Calculated properties

zinc-blende GaP in F-43m
functional: r²SCANh
volume: 20.2 Å³/atom
lab value: volume = 20.24 Å³/atom (diffraction)

Be3O8V2 in C2
functional: DFT-r2SCAN
net magnetic moment: 0.00 μB/atom

Cu3S5Sc2Tl in Cmcm
functional: DFT-r2SCAN
volume: 18.4 Å³/atom

CaGa2O4 in Cmcm
functional: DFT-HSE06
theoretical band gap: 4.33 eV

CuTa2Zn3 (10-12) in P63/mmc
functional: DFT-r2SCAN
surface energy: 2.28 J/m2

CdHgO4Tl2 in P4/mmm
functional: DFT-r2SCAN
shear modulus: 28 GPa
Young's modulus: 78 GPa

Be2GeO4 in Pc
functional: DFT-r2SCAN
theoretical band gap: 4.81 eV

BeGeP2 in Pmc21
functional: DFT-r2SCAN
density: 3.41 g/cm³
energy above competing phases: 14 meV/atom
cohesive energy: 3.94 eV/atom

Al38CdHfSb40 in P-42m
functional: r²SCAN+rVV10
remark: the magnetic order is undecided
net magnetic moment: 0.01 μB/atom

zinc-blende InSb
functional: HSE06 with spin-orbit coupling
theoretical band gap: 0.08 eV
lab value: band gap = 0.17 eV (ZnS type, 298 K)

B4FeMnNi2 in Pmm2
functional: DFT-r2SCAN
formation energy: -0.31 eV/atom

B4Li2Mg3Sn in P-3m1
functional: DFT-r2SCAN
formation energy: -0.16 eV/atom

FNSn2Sr6 in Fm-3m
functional: DFT-r2SCAN
density: 4.65 g/cm³
energy above competing phases: -40 meV/atom
cohesive energy: 3.64 eV/atom

C2CoTm in Amm2
functional: DFT-r2SCAN
remark: 4f moments left out
net magnetic moment: 0.00 μB/atom

Ag3Cd3In in I4mm
functional: DFT-r2SCAN
density: 9.38 g/cm³
energy above competing phases: 38 meV/atom
states at Fermi level: 0.24 per eV per atom

Ag2CdGeTe4 in Pc
functional: DFT-HSE06
theoretical least direct gap: 0.92 eV